Computed values

* monoclinic ordered Ge$_{0.25}$Si$_{0.75}$O$_2$ [No. 12], at p = 6 GPa: PBE+D3(BJ) average electron effective mass 0.47 m₀
* monoclinic GeSi$_5$C$_5$Sn [No. 8]: DFT (PBEsol) N(E) within ~0.4 eV of E$_F$ 0.095 states/eV per atom
* α-MnTe [P63/mmc], -3% biaxial strain in the (0001) plane: DFT (PBE) max. atomic spin moment m$_s$ 4.062 Bohr magnetons, strain-induced change in total energy 11.19 meV per atom, mean in-plane stress σ$_∥$ (positive = tensile) -2.477 GPa, Fermi-surface average of v$_F$ 3.502 10⁵ m/s [measured: unstrained MnTe (P63/mmc): ordered moment 4.35 μB (single crystal, for Mn, single-crystal neutron diffraction at 90 K)]
* trigonal ordered In$_{0.5}$Sc$_{0.5}$N [No. 156]: DFT (PBEsol) static dielectric constant κ 13.0